First-principles data

According to r2SCAN shifted to the HSE06 gap, RbIO2F2 (Pca21) has a refractive index n along [100] at λ = 589 nm of 1.72, a nb(589 nm) of 1.68 and a refractive index along the c axis at 589 nm of 1.71.

According to r2SCAN+U, VO₂ (vanadium oxide) (Pbca) has a shear modulus G of 96.5 GPa, a tensile modulus of 252 GPa, a lateral contraction ratio ν of 0.30, a mass density of 4.47 g/cm3, a bulk modulus under hydrostatic loading of 213 GPa and a universal anisotropy factor AU of 0.25. In the lab, VO2 (P21/c) shows a density of 4.65 g/cm³ (specific gravity). In the lab, VO2 (monoclinic M1, P21/c) shows a bulk modulus of 194 GPa (single crystal, 300 K, single-crystal XRD equation of state).

At the r2SCAN level, intermetallic Ta₂NiAl (P4mm) shows an average Bader volume of Ta of 17.5 Å3, an average Bader volume of Ni of 16.4 Å3 and an average Bader volume of Al of 8.9 Å3.

At the r2SCAN level, AuInP₂ (gold indium phosphide) (C2/m) shows a ρλ figure of merit along the worst transport axis of 23.8 ×10⁻¹⁶ Ω m².

According to HSE06, Eu₂PBr (R-3m) has a calculated minimum direct energy gap of 0.77 eV.

According to HSE06, Cs₂PbNiCl₆ (cesium lead nickel chloride) (Fm-3m) has a calculated minimum direct energy gap of 3.48 eV and a calculated band gap with SOC of 3.24 eV.

At the r2SCAN level, intermetallic Y₃AgZn (Cmcm) shows a number of electrons in occupied 4d states per Y atom of 2.2, a centre of gravity of the occupied Y 4d states with respect to the Fermi energy of -1.46 eV, a number of electrons in occupied 4d states per Ag atom of 9.7, a centre of gravity of the occupied Ag 4d states with respect to the Fermi energy of -5.25 eV, a number of electrons in occupied 3d states per Zn atom of 9.9 and a centre of gravity of the occupied Zn 3d states with respect to the Fermi energy of -7.19 eV.

According to r2SCAN + SOC, TlAcTe2 (R-3m) has a hole-band spin splitting of 0.00 meV, a VB spin-splitting coefficient α of 0.00 eV Å, a conduction-electron spin splitting of 0.00 meV and a SOC-induced spin-splitting parameter α (conduction band) of 0.00 eV Å.

At the r2SCAN+U level, NiPt₂O₆ (nickel platinum oxide) (P-31m) shows a L* of 54, an a* (CIELAB colour) of -3, a b* (CIELAB color) of -9 and a C* value in CIELAB color space of 9.

According to r2SCAN+U, NiSeO₂ (P1) has an average net Bader charge per Ni atom of 1.17 e, an average net Bader charge per Se atom of 1.09 e and an average net Bader charge per O atom of -1.13 e.

According to r2SCAN, intermetallic ScPt₂Cu (I4/mmm) has a Drude plasma frequency of 5.19 eV, a √⟨v_F²⟩ of 6.94 ×10⁵ m/s, a ρ·λ of 13.2 ×10⁻¹⁶ Ω m², a minimum plasma frequency of 4.97 eV, a ħω_p (max) of 5.60 eV and a resistivity × MFP along the best axis of 11.2 ×10⁻¹⁶ Ω m².

According to r2SCAN+rVV10 shifted to the HSE06 gap, C₁₃H₃BBr₆F₂N₂S (P-1) has a RI at 589 nm (29° from the c axis) of 1.76, a refractive index at 589 nm in a direction 44° from the a axis of 2.35 and a real part of the refractive index at 589 nm with the electric field 34° off the b axis of 5.53.

According to r2SCAN, Pb₄P₆N₁₂S (I-43m) has an enthalpy of formation of -0.39 eV/atom.

At the r2SCAN level, LaCu₃Si (lanthanum copper silicide) (Cmcm) shows a N(EF) of 0.45 per eV per atom.

At the r2SCAN level, Cr₂TiSe₄ (chromium titanium selenide) (Cm) shows a volume magnetization μ0M of 0.66 T and a spin polarization P at the Fermi energy of 100 %.

According to r2SCAN, YMg7Zn5 (Imm2) has a minimum Zn–Zn interatomic distance of 2.70 Å, a distance between the nearest magnesium and zinc atoms of 2.76 Å and a distance between the nearest yttrium and magnesium atoms of 3.27 Å.